crystal & symmetry & system & functional & remark & highest-frequency Γ mode without LO–TO splitting [1/cm] & observed \\
\hline
rhombohedral tungsten disulfide (WS$_{2}$) & R-3m & - & GFN1-xTB (tight binding) & without LO-TO splitting & 398 & WS2 (P63/mmc): highest zone-centre phonon 438 cm⁻¹ (at 300 K, by infrared reflectance, on a pressed pellet) \\
antiferrodistortive strontium titanate & - & - & PET-MAD-S 1.6 (machine-learned potential) & without LO-TO splitting & 816 & SrTiO3 (cubic perovskite, Pm-3m): highest zone-centre phonon 546 cm⁻¹ (earlier experimental reports) \\
trigonal SnPbSi$_{2}$Se$_{6}$ & P312 & - & r2SCAN+rVV10 & without LO-TO splitting & 520 & - \\
chalcopyrite cadmium germanium phosphide & - & - & r2SCAN & without LO-TO splitting & 383 & - \\
tetragonal Co$_{2}$RuSi$_{2}$ (cobalt ruthenium silicide) & I4/mmm & - & PET-OMat-S (machine-learned potential) & without LO-TO splitting & 517 & - \\
trigonal LuAl$_{2}$Si$_{2}$ (lutetium aluminum silicide) & P-3m1 & (0001)-plane biaxial strain: -0.8% & PBEsol & without LO-TO splitting & 392 & - \\
cubic IrPTe & P2$_{1}$3 & - & PBEsol & without LO-TO splitting & 379 & - \\
SrCaZrPbO6 & R3 & -0.8% uniaxial strain along [1-100] & PBEsol & without LO-TO splitting & 694 & - \\
TaCuAl & Imma & - & PBEsol & without LO-TO splitting & 515 & - \\
tetragonal intermetallic MnFeGa & I4mm & - & r2SCAN & doubtful; without LO-TO splitting & 252 & - \\
InGa2AlN2As2 & Pm & on the lattice of InGa2AlN2P2 & r2SCAN & without LO-TO splitting & 569 & - \\
tetragonal CaCu$_{2}$SiSe$_{4}$ & I-42m & same cell size and shape as CaCu$_{2}$SiS$_{4}$ & SevenNet-0 (machine-learned potential) & without LO-TO splitting & 456 & - \\